r²SCAN+rVV10 predicts that Ba3As2S8 (space group No. 164) has a ΔEf of -1.32 eV per atom.

DFT (PBE) gives Mn2TiSi6 (space group No. 21) a ρ of 4.87 g cm⁻³, a signed distance to the hull of all other phases (positive above) of 72 meV per atom and a cohesive energy per atom of 4.87 eV per atom.

DD-r²SCANH with spin-orbit coupling predicts that Au2IBr (space group Cmme) has a DD-r²SCANH Eg(min. direct) − Eg(fundamental) of 0.08 eV.

DFT (r2SCAN) gives Nb3Ba2O9 (space group No. 65) a ρ of 5.88 g cm⁻³, a signed distance to the hull of all other phases (positive above) of 20 meV per atom, a cohesive energy per atom of 6.60 eV per atom and a DOS at the Fermi level of 0.19 per eV per atom.

DFT (PBE) gives Co11Ce3B4 (space group No. 191) a ΔEf of -0.38 eV per atom.

r²SCAN+U gives Fe3NaO5 (space group No. 58) a cell volume per atom of 10.8 Å³/atom.

DFT (PBE) gives Sb2O3 (space group No. 164) a ΔEf of -1.26 eV per atom. As measured, Sb2O3 (phase not stated) has a formation enthalpy of -165.4 kcal/mol (291 K).

r²SCANh predicts that K2RuN3O5Cl3 (space group No. 11) has a theoretical band-gap energy of 3.30 eV.

hybrid DFT (HSE06) predicts that CO2 (space group No. 122) has a theoretical smallest valence-to-conduction band separation at the same k-point of 10.42 eV, a ρ of 3.23 g cm⁻³ and a signed distance to the hull of all other phases (positive above) of 401 meV per atom. As measured, CO2 (cubic, Pa-3) has a density of 1.56 g/cm³ (194 K).

DFT (r2SCAN) gives V2AgCs2O7 (space group No. 44) a theoretical smallest valence-to-conduction band separation at the same k-point of 0.78 eV.

DFT (r2SCAN) predicts that Be3N2 (space group No. 224) has a ΔEf of -0.92 eV per atom. Experiment gives Be3N2 (Ia-3) a formation enthalpy of -569 kJ/mol (298 K).

DFT (r2SCAN) predicts that Au2NaCs (space group No. 123) has a magnetic moment of 0.00 μ_B/atom.

DFT (r2SCAN) gives SnV2C MAX phase a ρ of 7.16 g cm⁻³, a signed distance to the hull of all other phases (positive above) of 38 meV per atom, a cohesive energy per atom of 5.44 eV per atom and a DOS at the Fermi level of 0.57 per eV per atom.

DFT (r2SCAN) predicts that Al2Ru3ReLu2 (space group No. 224) has a ΔEf of -0.27 eV per atom.

DFT (r2SCAN) gives Pt2LuSi (space group No. 62) a ΔEf of -1.24 eV per atom.

DFT (r2SCAN) predicts that Ga2Ru3W (space group No. 139) has a magnetic moment of 0.00 μ_B/atom.

HSE06+D3 gives VOF2 (space group No. 99) a cell volume per atom of 13.6 Å³/atom.

r²SCAN+rVV10 gives SrCl2O8 (space group No. 70) a magnetic moment of 0.00 μ_B/atom.

optB86b-vdW predicts that α-PdCl2 (space group No. 58) has a ρ of 4.31 g cm⁻³ and a signed distance to the hull of all other phases (positive above) of 38 meV per atom. Measurements on it find a density of 4 g/cm³ (orthorhombic, 291 K).

r²SCAN+rVV10 gives Al3CrO8H4 (space group No. 6) a ΔEf of -2.38 eV per atom.

r²SCAN+rVV10 gives LT-NiMg2H4 a theoretical band-gap energy of 1.86 eV. In experiments on it, the band gap is 1.68 eV (low-temperature monoclinic, powder, resistivity and reflection).

DFT (r2SCAN) predicts that CsCl-type OsHf has a magnetic moment of 0.00 μ_B/atom.

DFT (r2SCAN) gives CoSbS (space group No. 61) a ρ of 7.01 g cm⁻³, a signed distance to the hull of all other phases (positive above) of -7 meV per atom and a cohesive energy per atom of 3.78 eV per atom. As measured, it has a density of 7.1 g/cm³ (paracostibite, X-ray density from cell).

r²SCAN+U predicts that TcFeSr2O6 (space group No. 87) has a maximum magnetic moment on an individual atom of 3.94 Bohr magnetons, a net magnetization of 0.29 T, a spin polarization ratio at the Fermi energy (absolute value) of 100 % and an energy advantage of parallel spin alignment over the best alternative arrangement of -150 meV per magnetic atom.

G₀W₀@r²SCAN predicts that In2Se3 (space group No. 9) has a smallest direct quasiparticle gap from G0W0 on top of r2SCAN of 1.81 eV and an offset of the smallest direct gap above the band gap in G0W0 starting from r2SCAN of 0.00 eV. Experiment gives In2Se3 (phase not stated) a smallest direct gap of 1.42 eV (direct).

r²SCAN+U predicts that CaLaCoAlO6 (space group R3) has a ρ of 5.70 g cm⁻³ and a signed distance to the hull of all other phases (positive above) of 60 meV per atom.

HSEsol predicts that ThTe2Se (space group No. 63) has a ρ of 8.32 g cm⁻³ and a signed distance to the hull of all other phases (positive above) of 132 meV per atom.

DFT (PBE) gives RuZr3 (space group No. 223) a ΔEf of -0.15 eV per atom.

r²SCAN+rVV10 gives MnCs2S2 (space group No. 72) a cell volume per atom of 31.9 Å³/atom. Experimentally, MnCs2S2 (Ibam) has a volume of 33.54 Å³/atom (diffraction).

GW (G₀W₀@r²SCAN) gives orthorhombic MgSiN2 (space group Pna21) (start: r²SCAN) a theoretical band-gap energy of 6.28 eV. As measured, MgSiN2 (Pna21) has a band gap of 5.6 eV (wurtzite-type superstructure, orthorhombic, powder, X-ray absorption and emission spectroscopy).

DFT (PBE) gives SmTlS2 (space group No. 166) a cell volume per atom of 27.7 Å³/atom.

G₀W₀@r²SCAN gives Ba3SiO5 (space group I4/mcm) a smallest direct quasiparticle gap from G0W0 on top of r2SCAN of 5.75 eV and an offset of the smallest direct gap above the band gap in G0W0 starting from r2SCAN of 0.03 eV.